| Compound | Symmetry | System | Method | Remark | Result | measured |
|---|---|---|---|---|---|---|
| Ba2TiOS3 | Immm | - | r²SCAN | - | bulk modulus B0 72 GPa | - |
| Li₂MgS₄Sn | I4̄2m | - | GGA-PBEsol | - | lattice parameter a 5.548 angstrom; cell length c 11.29 angstrom; ρ 2.724 g/cm³; average nearest-neighbor distance 2.409 angstrom | - |
| Ag₂LaSSbTe₃ | Pm | using the Na₂LaSbTe₃S cell parameters | r2SCAN+D3(BJ)+SOC | - | calculated smallest direct gap 0.925 eV | - |
| AgHfS₄Sc | Imma | - | PET-OMAD-S (machine-learned potential) | - | mean atomic volume 21.1 A^3/atom | - |
| BiLu₂N | P4/nmm | under 2 GPa pressure | r²SCAN | - | lattice parameter a 4.405 angstrom; cell length c 8.771 angstrom; ρ 11.18 g/cm³; average nearest-neighbor distance 2.429 angstrom; shortest N nearest-neighbour distance 2.152 angstrom; longest N–X distance (X = first-shell neighbor) 2.295 angstrom | - |
| BaPb₂Te₃ | P3̄m1 | +0.5% (0001) biaxial strain | r²SCAN | - | average electron effective mass 0.21 m_e | - |
| InAl3P3Sb | Pmm2 | -1% uniaxial strain along [001] | rSCAN | - | hole effective mass (harmonic mean over directions) 0.288 m_e; total energy per atom referenced to zero strain 0.577 meV/atom; applied uniaxial stress (σ > 0 for tension) -0.746 GPa | - |
| ilmenite CdO₃Ti | - | under 2 GPa pressure | PET-OMAD-S (machine-learned potential) | - | mean atomic volume 11.6 A^3/atom | CdO3Ti (R-3) at ambient pressure: volume = 11.85 Å³/atom (diffraction) |
| Mn3IrRhSe8 | Cm | at 4 GPa | GGA-PBEsol | not the ground state | mean atomic volume 17.4 A^3/atom | - |
| Br₂H₆SSe | R3m | +0.5% (0001) biaxial strain | HSE06+D3 | - | mean atomic volume 16.4 A^3/atom | - |
| AlMgScTe₄ | I4̄ | uniaxial ε_[110] = +1%, ε⊥ = 0 | r²SCAN | - | total energy per atom referenced to zero strain 0.476 meV/atom; applied uniaxial stress (σ > 0 for tension) 0.466 GPa | - |
| BrN₃O₃Ru | P6₃mc | - | GGA-PBEsol | - | calculated smallest direct gap 1.100 eV | - |